Calculated properties

formula; space group; system; theory; remark; result; experimental value
CoAg3; Pmm2; uniaxial strain ε = -3% along [100]; PBEsol; -; net magnetic moment 0.4 μB per atom; -
ordered Cd0.125Zn0.875Te; R3m; +2% (0001) biaxial strain; PET-OMAD-S (machine-learned potential); -; volume 30 Å³ per atom; -
TiSi2GeO8; P-1; at 16 GPa; rigid-ion Morse (force field); -; volume 9 Å³ per atom; -
Ga2AlP2As; P3m1; -1.2% (0001) biaxial strain; PBEsol; -; hole mass (harmonic mean over directions) 0.212 m_e; -
BaCaZr2O6; Fm-3m; -; PBEsol; -; bulk modulus 165 GPa; -
ReSSe; P-1; +2% (001) biaxial strain; PBE+D3(BJ); -; "hole mass (harmonic mean over directions) 0.740 m_e; energy relative to the unstrained cell 12.18 meV/atom; mean in-plane stress, positive in tension 5.053 GPa"; -
Pb6SSe3Te2; Pm; under uniaxial strain of +3% in the [001] direction, other dimensions fixed; PBEsol; -; "energy relative to the unstrained cell 5.737 meV/atom; uniaxial stress, positive in tension 2.063 GPa"; -
cubic perovskite SrSnO3; -; -; r2SCAN; -; formation energy -2.5 eV per atom; -
RbPF6; R-3; -; SevenNet-l3i5 (machine-learned potential); -; bulk modulus 14 GPa; -
wurtzite InAs; P63mc; -; PET-OMAD-S (machine-learned potential); -; volume 28 Å³ per atom; InAs (F-43m): volume 27.79 Å³/atom (diffraction)
LiCNi3; Pm-3m; -; PET-OMat-S (machine-learned potential); -; bulk modulus 170 GPa; -
Pb2AlBiO6; Fm-3m; -; GLLB-SC; doubtful: the differences between the cells may be largely numerical noise or rounding; hole mass (harmonic mean over directions) 0.742 m_e; -